{"formula": "ordered GeS0.25Se0.5Te0.25", "sg": "Pm, no. 6", "xc": "HSE06@PBE", "theoretical minimum vertical band gap [eV]": 1.126}
{"formula": "CdZn5S6", "sg": "Cm", "case": "+1.6% biaxial strain in the (100) plane", "xc": "PW91", "theoretical minimum vertical band gap [eV]": 1.842}
{"formula": "GeSiN2O", "sg": "Cc, no. 9", "xc": "PBEsol", "theoretical minimum vertical band gap [eV]": 3.829}
{"formula": "theta-aluminium oxide", "xc": "PBE", "theoretical minimum vertical band gap [eV]": 4.969, "measured": "Al2O3 (R-3c): band gap = 8.8 eV"}
{"formula": "ordered Ge0.5Si0.5O2", "sg": "Pmn2_1, no. 31", "case": "shear strain of +1.5% between the [001] and [100] directions", "xc": "PBE+D3", "theoretical minimum vertical band gap [eV]": 2.788}
{"formula": "gamma-In2Se3", "sg": "P61", "xc": "HSE06@PBE", "theoretical minimum vertical band gap [eV]": 1.819, "measured": "band gap = 1.81 eV (γ)"}
{"formula": "β-InSe", "sg": "P63/mmc", "case": "at 0.5 GPa", "xc": "PBE+D4", "theoretical minimum vertical band gap [eV]": 0.365, "measured": "InSe (P63/mmc): band gap = 1.34 eV (as the energy of the lowest free exciton, at 17 K, by optical absorption, on a single crystal)"}
{"formula": "SnPtS4", "sg": "P-3m1, no. 164", "xc": "HSE03", "theoretical minimum vertical band gap [eV]": 1.768}
{"formula": "ordered Ga0.5Al0.5NO4", "sg": "C2, no. 5", "case": "+0.8% biaxial strain parallel to (001)", "xc": "PBE+D3(BJ)", "theoretical minimum vertical band gap [eV]": 4.240}
{"formula": "ordered CsCl0.5I0.5", "sg": "R-3m, no. 166", "xc": "HSE06@PBE", "theoretical minimum vertical band gap [eV]": 5.169}
{"formula": "LiSi2N3", "sg": "Cmc2_1, no. 36", "case": "shear strain of +2.25% between the [100] and [001] directions", "xc": "HSE06@PBE", "theoretical minimum vertical band gap [eV]": 7.105}
{"formula": "ordered Cs0.5K0.5SnCl3", "sg": "P4/mmm, no. 123", "xc": "HSE06@PBE", "theoretical minimum vertical band gap [eV]": 1.066}
{"formula": "ordered Mg0.5Zn0.5O", "sg": "P4/mmm, no. 123", "case": "+1.5% biaxial strain parallel to (001)", "xc": "r²SCAN", "theoretical minimum vertical band gap [eV]": 3.420, "measured": "Mg0.5Zn0.5O (alloy, P63mc): band gap = 4.5 eV (film)"}
{"formula": "BN", "sg": "Fm-3m", "xc": "HSEsol", "theoretical minimum vertical band gap [eV]": 7.242, "measured": "BN (hexagonal (layered), P63/mmc): smallest direct gap = 6.42 eV (film, 300 K, photocurrent excitation spectroscopy)"}
{"formula": "ordered SrZr0.5Ti0.5O3", "sg": "Amm2, no. 38", "xc": "HSE06", "theoretical minimum vertical band gap [eV]": 4.870}
{"formula": "In4P2AsSb", "sg": "P-42m", "xc": "PBE0", "theoretical minimum vertical band gap [eV]": 0.955}
{"formula": "ordered Mg0.5Zn0.5F2", "sg": "Cmmm, no. 65", "case": "shear strain of +4.5% between the [010] and [001] directions", "xc": "HSE06@PBE", "theoretical minimum vertical band gap [eV]": 7.359}
{"formula": "ScGaO3", "sg": "Cm, no. 8", "xc": "HSE06", "theoretical minimum vertical band gap [eV]": 4.703}
{"formula": "PbBi2Se4", "case": "sheet, +3% uniaxial strain in its plane, at right angles to a shortest lattice vector", "xc": "SCAN", "theoretical minimum vertical band gap [eV]": 1.287}
{"formula": "orthorhombic silicon disulfide", "case": "uniaxially strained by -2.25% along [010], zero transverse strain", "xc": "PBE+D3", "theoretical minimum vertical band gap [eV]": 2.836}
{"formula": "willemite-II silicon nitride", "xc": "PBEsol", "theoretical minimum vertical band gap [eV]": 4.155, "measured": "Si3N4 (γ, spinel, Fd-3m): band gap = 5.05 eV (direct)"}
{"formula": "ordered W0.25Mo0.75SSe", "sg": "P3m1, no. 156", "case": "shear strain of +3.6% between the [11-20] and [1-100] directions", "xc": "GFN1-xTB (tight binding)", "remark": "doubtful: the gap is so narrow that the bands may be crossed or inverted", "theoretical minimum vertical band gap [eV]": 0.321}
{"formula": "zinc blende Si0.5Ge0.5", "xc": "GW (G0W0@LDA)", "theoretical minimum vertical band gap [eV]": 1.866}
{"formula": "Hf2SnSiO8", "sg": "I-4m2", "case": "+3% biaxial strain in the (100) plane", "xc": "PBE0@PBE", "theoretical minimum vertical band gap [eV]": 5.605}